tetragonal MgPt5P [P4/mmm]; r2SCAN+rVV10; DOS within ~0.2 eV of EF 0.404 states/eV per atom
Ba4Pb2BiAsSb2 [Pm]; r2SCAN (remark: without LO-TO splitting); highest-frequency Γ mode without LO–TO splitting 170 1/cm
A15 Nb3Au, under biaxial strain of +0.5% in the (110) plane; HSE06; mean atomic volume 17.7 Å³ per atom; vs observed: unstrained Nb3Au (Pm-3n): volume = 17.56 Å³/atom (diffraction)
tetragonal Hf2PdIn [P4/mmm]; PET-OMat-S (machine-learned potential) (remark: without LO-TO splitting); highest-frequency Γ mode without LO–TO splitting 148 1/cm
hexagonal TiHf4AlC2 [P-6m2]; PBEsol; incompressibility 141 GPa
monoclinic Li2GeSeTe [P21/m]; PBEsol; hole effective mass mh* harmonically averaged over directions 0.534 m_0; polycrystalline shear modulus in the Voigt-Reuss-Hill approximation 13.34 GPa; E_VRH 33.99 GPa; polycrystalline Poisson's ratio ν (Hill average) 0.274; longitudinal acoustic velocity (polycrystalline average) 3.138 km s⁻¹
cubic W3Rh [Pm-3m], fixed W3Ag cell; AM05; DOS within ~0.2 eV of EF 0.994 states/eV per atom; average Fermi velocity 5.774 10⁵ m/s
monoclinic FrAgCu2Te2 [C2/m]; PBEsol; formation enthalpy -0.19 eV/atom
Ni6Zn2C [Fm-3m]; r2SCAN; DOS within ~0.2 eV of EF 0.178 states/eV per atom
MgCd3STe3 [Amm2], on the lattice of MgZn3STe3; PBEsol0; theoretical Eg 2.38 eV
cubic Ca2CdTeO6 [Fm-3m]; PBEsol; lowest optical phonon frequency at Γ (imaginary shown as negative) -244.7 1/cm; orientationally averaged electronic relative permittivity εr,∞ 4.232; polarization-averaged long-wavelength refractive index 2.057; ne − no 0.000
Zr3Rh2NiGa3 [P-62m]; HSE06; mean atomic volume 16.4 Å³ per atom
rhombohedral LiAuH2 [R-3m], -1% axial strain in the [11-20] direction; PBEsol0; strain energy 0.168 meV per atom; axial stress under uniaxial loading (tensile positive) -0.534 GPa
rhombohedral Cs2AuCl [R3m]; r2SCAN; hole effective mass mh* harmonically averaged over directions 4.436 m_0
tetragonal RuCu [I41/amd]; PET-OMat-S (machine-learned potential); second-order elastic constant C44 54.82 GPa; polycrystalline Poisson's ratio ν (Hill average) 0.367; longitudinal acoustic velocity (polycrystalline average) 5.171 km s⁻¹; polycrystalline transverse sound velocity 2.373 km s⁻¹; Debye temperature from elastic constants 339.3 K
BiSb3In4O12 [Pm]; HSE06; mean atomic volume 13.5 Å³ per atom
orthorhombic FeSeS [Pmn21]; SOGGA; hole effective mass mh* harmonically averaged over directions 0.701 m_0; polycrystalline shear modulus in the Voigt-Reuss-Hill approximation 120.3 GPa; E_VRH 289.1 GPa; polycrystalline Poisson's ratio ν (Hill average) 0.202; longitudinal acoustic velocity (polycrystalline average) 7.043 km s⁻¹
orthorhombic Ca2ZrO4 [Pbam]; r2SCAN; formation enthalpy -3.50 eV/atom
tetragonal MgHg2MnTe4 [P-4m2]; PBEsol (remark: not the ground state); incompressibility 41 GPa
hexagonal YTeF [P63mc]; PBEsol; incompressibility 62 GPa
Sr2Hf3O8 [C2/m]; PBEsol; average electron effective mass 1.22 m_0
tetragonal Mg5PdIn [P4/mmm]; SG4 (remark: without LO-TO splitting); highest-frequency Γ mode without LO–TO splitting 271 1/cm
trigonal MgZn2S3 [P31m]; OFR2; formation enthalpy -1.10 eV/atom
tetragonal ZnAg2SiTe4 [I-42m]; r2SCAN; formation enthalpy -0.20 eV/atom